{"compound": "SrNbO3", "space_group": "Pnma", "system": "at 600 K", "method": "DFT-r2SCAN", "median mean free path of heat-carrying phonons [nm]": 1.8, "v_median of heat-carrying phonons [km s⁻¹]": 3.0, "median phonon lifetime (heat-carrying modes) [ps]": 0.62}
{"compound": "TlErP2Se6", "space_group": "P21", "system": "at 600 K", "method": "r²SCAN+rVV10", "cubic-to-harmonic force ratio in percent at classical thermal displacements": 25, "four-phonon scattering as a percentage of all scattering of heat-carrying phonons": 16, "percentage contribution of tunneling to thermal conductivity": 33}
{"compound": "BeHgS2", "space_group": "I-42d, no. 122", "system": "n-type conduction", "method": "HSE06 + SOC", "Seebeck coefficient at 300 K and a carrier concentration of 1e+18 cm⁻³ [μV K⁻¹]": -319, "Seebeck coefficient at 300 K and a carrier concentration of 1e+19 cm⁻³ [μV K⁻¹]": -140, "Seebeck coefficient at 300 K and a carrier concentration of 1e+20 cm⁻³ [μV K⁻¹]": -39}
{"compound": "gupeiite (Fe3Si)", "expt.": "volume 11.34 Å³/atom (diffraction)", "method": "DFT-r2SCAN", "atomic volume [A^3/atom]": 11}
{"compound": "CoPaS3Tl", "space_group": "Cmcm, no. 63", "method": "DFT-r2SCAN", "vibrational Helmholtz energy A_vib at 50 K [meV atom⁻¹]": 29, "vibrational Helmholtz energy A_vib at 100 K [meV atom⁻¹]": 22, "vibrational Helmholtz energy A_vib at 200 K [meV atom⁻¹]": -2, "vibrational Helmholtz energy A_vib at 298 K [meV atom⁻¹]": -37, "vibrational Helmholtz energy A_vib at 600 K [meV atom⁻¹]": -186, "vibrational Helmholtz energy A_vib at 1000 K [meV atom⁻¹]": -444}
{"compound": "orthorhombic InLaO3", "method": "DFT-r2SCAN", "compliance coefficient S11 (0 K) [1/TPa]": 6.43, "compliance coefficient S22 (0 K) [1/TPa]": 7.10, "compliance coefficient S33 (0 K) [1/TPa]": 6.28, "compliance coefficient S12 (0 K) [1/TPa]": -2.31, "compliance coefficient S13 (0 K) [1/TPa]": -2.23, "compliance coefficient S23 (0 K) [1/TPa]": -2.13}
{"compound": "collinsite (Ca2Mg(PO4)2·2H2O)", "system": "T/K = 300", "method": "DFT-r2SCAN", "lattice component of thermal conductivity (κl) [W/(m K)]": 4.0, "isotopically pure lattice thermal conductivity [W/(m K)]": 4.0, "lattice thermal conductivity of a polycrystal with 100 nm grains [W/(m K)]": 3.3, "lattice thermal diffusivity (D_lat) [mm²/s]": 1.6, "ρc_v [MJ/(m³ K)]": 2.47, "mode-heat-capacity-weighted average anharmonic linewidth as a percentage of frequency": 2.3}
{"compound": "CuLaMgSe3", "space_group": "P2_1/m, no. 11", "method": "DFT-r2SCAN", "rms vibrational amplitude of lanthanum along a single axis at T = 298 K [Å]": 0.092, "rms vibrational amplitude of copper along a single axis at T = 298 K [Å]": 0.118, "rms vibrational amplitude of magnesium along a single axis at T = 298 K [Å]": 0.113, "rms vibrational amplitude of selenium along a single axis at T = 298 K [Å]": 0.095}